Calculated properties

When monoclinic (C$_{4}$H$_{6}$O$_{4}$)(CH$_{4}$ON$_{2}$) (C2/c) is calculated with r2SCAN+rVV10, the volume is 8.4 Å3/atom. Experimentally, it has a volume of 8.90 Å³/atom (150 K, diffraction). We ran r2SCAN+rVV10 on cubic Mg$_{6}$TiO$_{8}$ (Fm-3m) and found that its formation energy is -3.08 eV atom⁻¹. When trigonal MnCoGa (P-3m1) is calculated with r2SCAN meta-GGA, the bulk modulus B is 129 GPa. When tetragonal Pd$_{8}$PbH$_{4}$ (I4/mmm) is calculated with r2SCAN meta-GGA, the formation energy is -0.16 eV atom⁻¹. When monoclinic Mn$_{4}$SiO$_{4}$(TeO$_{3}$)Cl$_{2}$ (P2$_{1}$/m) is calculated with r2SCAN+U+rVV10, the G-modulus is 20 GPa and the modulus of elasticity is 56 GPa. When triclinic copper(II) metavanadate is calculated with r2SCAN+U+rVV10, the volume is 10.7 Å3/atom. We ran r2SCAN meta-GGA on rhombohedral FeCrO$_{3}$ (R-3) and found that its magnetic moment per atom is 0.40 μB/atom. We ran r2SCAN meta-GGA on trigonal Sr$_{2}$TeF$_{2}$ (P-3m1) and found that its G-modulus is 26 GPa and its modulus of elasticity is 65 GPa. When NaCaAsO4 (Cmcm) is calculated with AFQMC on cohesion (with the RPA's size correction), the E$_{coh}$ (AFQMC) is 4.754 eV atom⁻¹ and the relative correlation contribution to the cohesive energy is 40 %. We ran r2SCAN meta-GGA on cubic chromium monogermanide (P2$_{1}$3) and found that its G-modulus is 71 GPa and its modulus of elasticity is 161 GPa. When wurtzite aluminium nitride (P6$_{3}$mc) is calculated with the relaxation of a second structure type (r2SCAN+rVV10), the DFT energy gap change upon transition to the B1 (rock-salt) phase is 0.66 eV and the volume change on transformation to the rock-salt structure is -20.9 %. We ran DFT (PBEsol) on tetragonal ScTi$_{2}$Co$_{3}$ (P4/mmm) and found that its ρ is 6.57 g/cc, its energy relative to the most stable decomposition products is -2 meV/atom and its N(E$_{F}$) is 0.96 per eV per atom. We ran r2SCAN meta-GGA on tetragonal AlSi$_{2}$P (I-42d) and found that its volume is 20.7 Å3/atom. When tetragonal silver orthothiophosphate (I-42m) is calculated with HSE06 hybrid DFT, the computed minimum direct band gap is 2.49 eV, the computed band gap with SOC is 2.13 eV, the ρ is 4.54 g/cc and the energy relative to the most stable decomposition products is 13 meV/atom. As measured, Ag3PS4 (Pmn21) has a band gap of 2.43 eV (powder, diffuse reflectance) and an optical gap of 2.43 eV (at room temperature, by diffuse reflectance). When half-Heusler TiRhSb (F-43m) is calculated with r2SCAN meta-GGA, the formation energy is -0.94 eV atom⁻¹. We ran HSE06 with spin-orbit coupling on monoclinic RbAgHfTe$_{3}$ (P2$_{1}$/m) and found that its E$_{g}$,dir − E$_{g}$ (HSE06+SOC) is 0.04 eV and its HSE06 energy gap without minus with spin-orbit interaction is 0.16 eV.